Hf3Pt2S7Se3 in P3m1; PET-MAD-S 1.6+D3(BJ) (machine-learned potential); V/N: 21.5 Å³/atom
Ge3 Pb1 Se6 in No. 6; rev-vdW-DF2 (remark: doubtful: it relaxed to a cell whose proportions differ from the given one's by over 8%); V/N: 23.9 Å³/atom
rock-salt zinc(II) oxide in No. 225, +0.75% uniaxial strain along [001]; PET-OMat-S (machine-learned potential); V/N: 10.2 Å³/atom; vs experiment: unstrained ZnO (P63mc): volume = 11.80 Å³/atom (diffraction)
C6 Cl4 O2 in No. 14, at 4.5 GPa; vdW-DF-C09; V/N: 13.2 Å³/atom; vs experiment: C6 Cl4 O2 (P21/c) at ambient pressure: volume = 17.01 Å³/atom (100 K, diffraction)
In1 Pd3 in No. 221, +2.4% biaxial strain in the (110) plane; DFT-LDA; V/N: 15.6 Å³/atom
Li2EuGeS4 in I-42m, -0.75% biaxial strain in the (100) plane; PET-OMat-S (machine-learned potential); V/N: 20.6 Å³/atom
Hg2 S1 Se3 Zn2 in No. 160; r2SCAN+rVV10; V/N: 24.7 Å³/atom
Ni3 Ti1 in No. 194; PET-OMat-S (machine-learned potential); V/N: 11.7 Å³/atom
Li7 Ni3 in No. 12; N12; V/N: 12.8 Å³/atom
Ag1 S2 Te1 in No. 31, at 4 GPa; MACE-MPA-0 (machine-learned potential); V/N: 22.6 Å³/atom
Fe2 O3 Pr2 Se2 in No. 139, -3% biaxial strain in the (001) plane; PET-OMat-S (machine-learned potential); V/N: 17.3 Å³/atom
Ca1 O6 Se1 Zr1 in No. 149, +1.6% biaxial strain in the (11-20) plane; r2SCAN meta-GGA; V/N: 13.2 Å³/atom
Ag2 Ge1 Hg1 S2 Te2 in No. 5; r2SCAN meta-GGA; V/N: 27.5 Å³/atom
Mo4AlRuN2 in P-6m2, -1% uniaxial strain along [11-20]; MACE-MPA-0 (machine-learned potential); V/N: 12.4 Å³/atom
Ca1 O8 Pd4 in No. 166, -1.5% biaxial strain in the (0001) plane; DFT-LDA; V/N: 13.3 Å³/atom
O7 Si2 Ti2 in No. 12; DFT (PBEsol); V/N: 10.9 Å³/atom